Simulation summary

HSE06 run on rhombohedral In2ZnSiO6 (No. 146) finished: calculated smallest valence-to-conduction band gap at the same k-point = 3.780 eV
revPBE0 run on cubic plumbous bromide (No. 225) finished: calculated smallest valence-to-conduction band gap at the same k-point = 4.638 eV; vs expt.: PbBr2 (Pnma): band gap 4.1 eV (8 K, two-photon excitation spectroscopy)